Computed values

Calculations on MnP-type tungsten phosphide (Pnma, No. 62) (+2% strain along [100], no Poisson relaxation) with DFT-LDA yield a density of states within about 0.2 eV of the Fermi level of 0.452 states/eV per atom.

Calculations on InAl₂As₃ (Imm2, No. 44) (at p = 4 GPa) with DFT (PBEsol) yield a lowest optical phonon at the zone centre (negative if imaginary) of 59.36 cm⁻¹, a mean lattice thermal conductivity at 300 K of 17.75 W/(m K) and a mean lattice thermal conductivity at 300 K with a single isotope of each element of 17.77 W/(m K).

Calculations on NbAuIn₂ (P4/mmm, No. 123) (constrained to the NbCuIn₂ lattice) with DFT (PBEsol) yield a resistivity times mean free path, ρλ (in the basal plane) of 19.94 10⁻¹⁶ Ω m² and a resistivity times mean free path, ρλ (along c) of 18.59 10⁻¹⁶ Ω m².

With HSE06 hybrid DFT, we obtain for Pb₄S₂SeTe (I-4m2, No. 119) (at p = 1.5 GPa) a computed band gap of 0.5 eV.

With HSE06 hybrid DFT, we obtain for layered perovskite strontium orthotitanate a computed band gap of 3.5 eV. Measurements on it find a band gap of 3.33 eV (Ruddlesden-Popper n=1 layered perovskite, tetragonal, powder, UV-Vis diffuse reflectance).

With DFT (PBEsol), we obtain for MgZn7SSe7 (P3m1) a volume of 22 Å³ per atom.

With DFT (PBEsol), we obtain for MgZrTiO₅ (Cmc2₁, No. 36) (at p = 4 GPa) a volume of 12 Å³ per atom.

With r2SCAN meta-GGA, we obtain for Sr5N2S2 (C2/m) a lattice constant a of 13.97 Å, a lattice constant b of 4.914 Å, a lattice constant c of 8.068 Å, a density of 3.884 g/cm³, a mean distance to the nearest neighbour of 2.651 Å and a β of the conventional cell of 125.1 °.

Calculations on NbPd2 (I4/mmm) with DFT (PBEsol) yield a volume of 16 Å³ per atom.

Calculations on CaZn₂WO₆ (R3, No. 146) with GAM yield a mean electronic relative permittivity of 4.623, a long-wavelength refractive index (mean over directions) of 2.150 and a birefringence (extraordinary less ordinary index) of -0.048.

With HSE06 hybrid DFT, we obtain for Ru₃Mo₃Al₂ (R32, No. 155) a formation energy of -0.2 eV per atom.

Calculations on Al₂S₂IBr (Cm, No. 8) with HSE06+D3 yield a volume of 30 Å³ per atom.

With DD-RSH-CAM, we obtain for rock-salt sodium chloride (Fm-3m, No. 225) ((110)-plane biaxial strain: +1.6%) a computed band gap of 8.6 eV. When unstrained NaCl (Fm-3m) is measured, the band gap is 8.6 eV (298 K).

Calculations on Cu2SnTe3 (Imm2) (+1% biaxial strain in the (010) plane) with r2SCAN+SOC yield a volume of 29 Å³ per atom.

With DFT (PBEsol), we obtain for YZrIn₄ (F-43m, No. 216) a formation energy of -0.3 eV per atom.

With optB88-vdW, we obtain for AgGaSe2 (Pmn21) (remark: doubtful: it includes the strain energy of another functional's geometry) a formation energy of -0.3 eV per atom. Measurements on AgGaSe2 (I-42d) find a formation enthalpy of -239.4 kJ/mol, or -0.6203 eV/atom (298 K, EMF).